Simulation summary

| formula | symmetry | case | method | result | lab value |
|---|---|---|---|---|---|
| GaAl5SbAs5 | Pmm2 | +3% shear deformation between [100] and [010] | rMS-RPBEl | calculated smallest direct gap 1.175 eV | - |
| NaLiGeTeO6 | R3 | -1% isotropic strain within the (0001) plane | DFT-HSE06 | calculated smallest direct gap 5.559 eV; energy relative to the unstrained cell 2.885 meV/atom; mean in-plane stress, positive in tension -3.649 GPa | - |
| CsKNa2Mg4Bi4 | I4mm | - | DFT-HSE06 | calculated smallest direct gap 0.692 eV; hole mass (harmonic mean over directions) 0.409 m_e | - |
| Bi2OS2 | P4/nmm | P = 4 GPa | MVS | calculated smallest direct gap 1.143 eV | Bi2OS2 (tetragonal layered, CeOBiS2 type, P4/nmm) at ambient pressure: band gap 0.99 eV (powder, diffuse reflectance) |